C15 ScIr2 (Fd-3m): theory against experiment

Formation energy. Calculations give -0.797 eV/atom with r2SCAN+rVV10, corrected for spin-orbit coupling, -0.727 eV/atom with DFT (PBEsol), -0.743 eV/atom with DFT (PBE), -0.686 eV/atom with revTPSS, -0.752 eV/atom with SevenNet-l3i5 (machine-learned potential), -0.818 eV/atom with PBE0, -0.804 eV/atom with vdW-DF2, -0.807 eV/atom with r2SCAN+D4, -0.792 eV/atom with optB88-vdW, -0.806 eV/atom with r2SCAN+D3, -0.83 eV/atom with hybrid DFT (HSE06), -0.745 eV/atom with optB86b-vdW, -0.808 eV/atom with PET-OMATPES (a learned potential that was trained on r2SCAN), at its own relaxed structure and not DFT's and -0.811 eV/atom with DFT (r2SCAN). In the lab it is -199 kJ/mol, or -0.687 eV per atom (formation enthalpy, by direct synthesis calorimetry).

Lattice constant a. Calculations give 7.403 Å with DFT (PBE), 7.336 Å with PBE+D3, 7.324 Å with DFT (PBEsol), 7.275 Å with DFT-LDA, 7.339 Å with hybrid DFT (HSE06), 7.342 Å with r2SCANh, 7.317 Å with r2SCAN0, 7.408 Å with LAK, 7.255 Å with HSE06+D3, 7.341 Å with PBE0, 7.326 Å with MS2, 7.359 Å with DFT (r2SCAN), 7.36 Å with vdW-DF3-opt2 and 7.302 Å with SCAN. In the lab it is 7.346 Å (C15 Cu2Mg type) and 7.348 Å (C15).

Band gap. Calculations give 0.00 eV with mBEEF, 0.00 eV with revPBE, 0.00 eV with hybrid DFT (HSE06), 0.00 eV with DFT (r2SCAN), 0.00 eV with PBEsol+D3(BJ), 0.00 eV with WC, 0.00 eV with PW91, 0.00 eV with DFT (PBEsol), 0.00 eV with PBE+rVV10L, 0.00 eV with r2SCAN+SOC, 0.00 eV with vdW-DF-C09 and 0.00 eV with DFT (PBE). In the lab it is 0 eV (a metal, no gap).

Volume. Calculations give 16.59 Å³/atom with PET-MAD (a learned potential that was trained on r2SCAN), at its own relaxed structure and not DFT's, 16.48 Å³/atom with PBE0, 16.25 Å³/atom with revPBE+D3, 15.96 Å³/atom with PBEsol+D3(BJ), 16.6 Å³/atom with DFT (r2SCAN), 16.49 Å³/atom with r2SCANh, 16.37 Å³/atom with DFT (PBEsol), 17.03 Å³/atom with CHGNet 0.3.0 (machine-learned potential), 16.47 Å³/atom with hybrid DFT (HSE06), 16.93 Å³/atom with PET-OMat-S (machine-learned potential), 16.69 Å³/atom with PET-OMATPES (a learned potential that was trained on r2SCAN), at its own relaxed structure and not DFT's, 16.04 Å³/atom with DFT-LDA, 16.22 Å³/atom with SCAN and 16.9 Å³/atom with DFT (PBE). In the lab it is 16.53 Å³/atom (diffraction).